First-principles data

At the LDA+U level, Pb2FeBiO6 (Fm-3m) (remark: not the ground state) shows a magnetization M of 0.34 μB per atom.

According to GLLB-SC, Ge8SSe7 (Cm) (under uniaxial strain of -2.25% in the [010] direction) has a calculated minimum direct band gap of 1.450 eV.

At the PET-OMat-S (machine-learned potential) level, AlNdSi (I4_1md) (+1.5% isotropic strain within the (001) plane) shows a strain energy per atom of 4.270 meV atom⁻¹ and a mean in-plane stress σ_∥ (positive = tensile) of 2.051 GPa.

At the DFT (PBE) level, hexagonal potassium carbonate (under uniaxial strain of -3% in the [0001] direction) shows an a-axis length of 5.826 Å, a cell parameter along the c axis of 6.921 Å, a D_calc of 2.256 g/cc, a mean nearest-neighbour distance of 1.807 Å, a shortest K nearest-neighbour distance of 2.689 Å and a largest K–ligand distance in the first coordination shell of 2.937 Å. Experimentally, unstrained K2CO3 (P21/c) has a density of 2.42 g/cm³ (293 to 298 K). Experimentally, unstrained K2CO3 (α, P63/mmc) has a = 5.66 Å (773 K).

According to GW (G₀W₀@PBEsol), MoWS2Te2 (Cm) (+1.5% biaxial strain parallel to (100), zero out-of-plane strain) has a calculated energy gap of 0.95 eV.

According to rev-vdW-DF2, a freestanding sheet of GaInTe2 has a valence band maximum below the vacuum level of 5.40 eV.

According to DFT (PBE), Mo2Nb (P-3m1) (remark: without LO-TO splitting) has a highest Γ-point phonon frequency of 231 cm⁻¹.

At the DFT (PBEsol) level, neodymium cuprate (I4/mmm) shows an a-axis length of 3.894 Å, a cell parameter along the c axis of 11.76 Å, a D_calc of 7.746 g/cc and a mean nearest-neighbour distance of 2.148 Å. As measured, it has a = 3.941, c = 12.163 Å (Nd2CuO4 type (T')) and a density of 7.3 g/cm³ (tetragonal).

At the rev-vdW-DF2 level, nickel bromide (P-3m1) shows a highest spin magnetic moment among all atomic sites of 1.346 Bohr magnetons. In the lab, NiBr2 (CdCl2 type, R-3m) shows an ordered moment of 2 μB (for Ni).

At the optB88-vdW level, NbRb3O8 (I-42m) (-1.5% isotropic strain within the (100) plane) shows a calculated minimum direct band gap of 3.032 eV.

According to CHGNet 0.3.0+D3(BJ) (machine-learned potential), delta-GaSe (P63mc) (+2.4% biaxial strain in the (0001) plane) has a strain energy per atom of 6.782 meV atom⁻¹ and a mean in-plane stress σ_∥ (positive = tensile) of 1.670 GPa.

At the DFT (r2SCAN) level, BaSr2Cl6 (P-6) (-1.5% biaxial strain in the (0001) plane) shows a strain perpendicular to the (0001) plane of 1.483 %.

At the SevenNet-0 (machine-learned potential) level, Mo2Nb2CN3 (P2/m) (under uniaxial strain of -2% in the [010] direction) shows a volume per atom of 10.7 A^3/atom.

At the rSCAN level, CrAuO2 (C2/m) shows an effective mass of electrons of 0.80 mₑ.

According to DFT (PBEsol), Ni2Pt3Fe5 (P4/mmm) (-1.5% isotropic strain within the (100) plane) has a DOS within ~0.2 eV of E_F of 0.765 states/eV per atom, a spin polarization ratio near the Fermi energy of -47.18 %, a highest spin magnetic moment among all atomic sites of 2.748 Bohr magnetons and a mean in-plane stress σ_∥ (positive = tensile) of -7.086 GPa.

At the DFT (r2SCAN) level, SnAu3Pd (P3m1) (-2.25% biaxial strain parallel to (0001), zero out-of-plane strain) shows a mean nearest-neighbour distance of 2.698 Å, a shortest Sn nearest-neighbour distance of 2.734 Å and a largest Sn–ligand distance in the first coordination shell of 3.230 Å.

According to CHGNet 0.3.0 (machine-learned potential), fluorite-type In2Au has a VRH shear modulus G of 3.03 GPa, a Hill-averaged Young's modulus of 8.88 GPa, an elastic modulus C11 of 45.91 GPa, an elastic modulus C12 of 38.34 GPa, an elastic modulus C44 of 2.62 GPa and a ν_H of 0.464.

At the SevenNet-0 (machine-learned potential) level, TiNbRu2 (Fm-3m) (at 15 GPa) shows a lowest ω_opt(Γ) (< 0 if imaginary) of 94.48 cm⁻¹.

At the TPSS level, Y2TaNbO8 (P2) (remark: doubtful: it includes the strain energy of another functional's geometry) shows a heat of formation of -3.20 eV atom⁻¹.

According to HSE03, ZnMn2S3 (C2/m) (Immm ordering) (remark: not the ground state) has a magnetization M of 1.67 μB per atom.

At the DFT-LDA level, NbTaP2 (Pmm2) shows a DOS within ~0.2 eV of E_F of 0.115 states/eV per atom.

At the SCAN level, WAs (P6_3mc) (remark: doubtful: it includes the strain energy of another functional's geometry) shows a heat of formation of 0.52 eV atom⁻¹.

At the DFT (r2SCAN) level, TaNb4N5 (Amm2) shows a DOS within ~0.2 eV of E_F of 0.075 states/eV per atom.

At the WC level, InSc2YN4 (Pmm2) (-2% isotropic strain within the (001) plane) shows an effective mass of electrons of 0.24 mₑ.

According to DFT (PBEsol), AgSrSeH (P4/nmm) has a heat of formation of -0.80 eV atom⁻¹.

According to HSE06@PBE, HfP2S6 (Fdd2) has a calculated minimum direct band gap of 3.481 eV.

According to DFT (PBEsol), m-zirconia has a volume per atom of 11.6 A^3/atom. Experiment gives it a volume of 11.88 Å³/atom (diffraction).

At the DFT (PBE) level, Nb3CN2 (C2/m) shows a lowest ω_opt(Γ) (< 0 if imaginary) of 100.9 cm⁻¹.

At the DFT (PBE) level, NiPdGeSi (Pm) (+3% isotropic strain within the (001) plane) shows a DOS within ~0.2 eV of E_F of 0.289 states/eV per atom, a strain energy per atom of 15.02 meV atom⁻¹ and a mean in-plane stress σ_∥ (positive = tensile) of 5.283 GPa.

At the DFT (PBEsol) level, TaSb2BiO10 (Amm2) shows a heat of formation of -1.43 eV atom⁻¹.

At the MACE-MPA-0 (machine-learned potential) level, a freestanding sheet of NaSbSeTe shows a heat of formation of -0.54 eV atom⁻¹.

At the DFT-LDA level, titanium (R-3m) shows a DOS within ~0.4 eV of E_F of 1.449 states/eV per atom.